In<sub>3</sub>AlAs<sub>4</sub> (space group Cm), ε_[100] = +2%, uniaxial
functional: PBE
atomic volume: 28.1 Å³/atom

NaHgSc<sub>2</sub>Te<sub>4</sub> (space group P4/mmm)
functional: PET-OMAD-S (machine-learned potential)
atomic volume: 26.4 Å³/atom

ScGa<sub>2</sub>AlO<sub>6</sub> (space group R3)
functional: revPBE
atomic volume: 10.4 Å³/atom

IrCoCuAl (space group F-43m)
functional: MACE-MPA-0 (machine-learned potential)
atomic volume: 12.8 Å³/atom

RbGd<sub>2</sub>CuS<sub>4</sub> (space group Cmcm)
functional: PBE+U
atomic volume: 24.4 Å³/atom
measured: volume = 23.69 Å³/atom (153 K, diffraction)

stannite-type Cu<sub>2</sub>ZnGeTe<sub>4</sub>, +1.6% isotropic strain within the (001) plane
functional: LDA
atomic volume: 25.9 Å³/atom

tetragonal PbTiO<sub>3</sub>, external pressure of 2.5 GPa
functional: PBEsol
atomic volume: 12.2 Å³/atom
measured: PbTiO3 (P4mm) at ambient pressure: volume = 12.62 Å³/atom (298 K, diffraction)

Li<sub>2</sub>AuCl<sub>3</sub> (space group P-3m1)
functional: SevenNet-l3i5 (machine-learned potential)
atomic volume: 18.9 Å³/atom

Ag<sub>6</sub>InSn (space group P4/mmm)
functional: r2SCAN
atomic volume: 18.6 Å³/atom

cubic diamond (C)
functional: WC
atomic volume: 5.7 Å³/atom
measured: volume = 5.67 Å³/atom (293 K, diffraction)

YSc<sub>2</sub>In<sub>2</sub>N<sub>5</sub> (space group R3m)
functional: LDA
atomic volume: 12.1 Å³/atom

TaZn<sub>3</sub> (space group Pm-3m)
functional: vdW-DF2
atomic volume: 15.9 Å³/atom

AgAuS (space group Fddd), +1.2% isotropic strain within the (001) plane
functional: PBEsol
atomic volume: 20.2 Å³/atom

rhombohedral MoS<sub>2</sub>, +0.75% isotropic strain within the (0001) plane
functional: GFN1-xTB (tight binding)
remark: doubtful: it relaxed to a cell whose proportions differ from the given one's by over 8%
atomic volume: 18.0 Å³/atom
measured: unstrained MoS2 (R3m): volume = 17.61 Å³/atom (diffraction)

V<sub>3</sub>Mn<sub>3</sub>B (space group Fd-3m)
functional: PBE
atomic volume: 11.7 Å³/atom

Cs2PdI6 (space group I4/mmm), -0.5% biaxial strain in the (001) plane
functional: PBEsol
atomic volume: 38.8 Å³/atom

Zn<sub>2</sub>SSe (space group R-3m)
functional: PET-OMat-S (machine-learned potential)
atomic volume: 18.0 Å³/atom

Co3NiSi4 (space group R3)
functional: GFN1-xTB (tight binding)
atomic volume: 11.7 Å³/atom

ZrTi<sub>4</sub>Nb<sub>3</sub>N<sub>8</sub> (space group R3m), external pressure of 10 GPa
functional: r2SCAN
atomic volume: 10.0 Å³/atom

Ti<sub>2</sub>FeSeS<sub>2</sub> (space group C2)
functional: PBEsol
atomic volume: 14.8 Å³/atom

TiCrN<sub>2</sub> (space group P3m1), ε_[0001] = +1.5%, uniaxial
functional: PBE
atomic volume: 11.5 Å³/atom

SrLaScO<sub>4</sub> (space group I4mm)
functional: r2SCAN
atomic volume: 14.7 Å³/atom

SiO<sub>2</sub> (space group P6<sub>2</sub>22), ε_[0001] = -2.25%, uniaxial
functional: PBE
atomic volume: 13.9 Å³/atom
measured: unstrained SiO2 (P6222): volume = 13.23 Å³/atom (diffraction)

Cu<sub>3</sub>Ag<sub>3</sub>Sn<sub>2</sub> (space group P4mm)
functional: PBE
atomic volume: 17.4 Å³/atom